Simulation summary

Within RPBE, BaMn2As2 (I4/mmm) is found to have a longitudinal elastic wave velocity of 3.73 km s⁻¹, a speed of sound (shear) of 2.16 km s⁻¹ and a TD of 247 K. Experiment gives BaMn2As2 (I4/mmm) a Debye temperature of 246 K (tetragonal ThCr2Si2-type, calorimetric, low-temperature heat capacity).